According to HSE12s, Rh7Sn (space group Fm-3m, No. 225) has a volume of 14.0 Å³/atom.
According to DFT-PBEsol, Na2TiCrTe4 (space group P2/m) has a volume of 25.8 Å³/atom.
According to DFT-PBEsol, Co2Gd2Mn (space group Immm, No. 71) has a volume of 17.2 Å³/atom.
According to HSE06+D3, ZnAt2 (space group P42/nmc) has a volume of 40.6 Å³/atom.
At the hybrid DFT (HSE06) level, CaS2 (space group Immm, No. 71) shows a volume of 23.5 Å³/atom.
According to PET-OMat-S (machine-learned potential), AuHfNi4 (space group F-43m, No. 216) has a volume of 13.1 Å³/atom.
At the DFT (LDA) level, BiKO2 (space group C2/c, No. 15) ((010) plane strained biaxially by +3%) shows a volume of 17.9 Å³/atom. In experiments on unstrained BiKO2 (C2/c), the volume is 18.92 Å³/atom (diffraction).
At the hybrid DFT (HSE06) level, Au2InSb2Sn (space group R3m, No. 160) shows a volume of 25.5 Å³/atom.
According to hybrid DFT (HSE06), LaSn2Sb (space group P4/mmm) has a volume of 27.7 Å³/atom.
According to DFT (r2SCAN), GaPbIO6 (space group P312) (+1% biaxial strain in the (0001) plane) has a volume of 14.0 Å³/atom.
According to DFT (r2SCAN), zinc-blende InP (space group F-43m) (+1% biaxial strain in the (110) plane) has a volume of 26.1 Å³/atom. As measured, unstrained InP (F-43m) has a volume of 25.27 Å³/atom (diffraction).
According to HISS, In6Ir (space group P4/mmm, No. 123) ((110) plane strained biaxially by +1.5%) has a volume of 24.0 Å³/atom.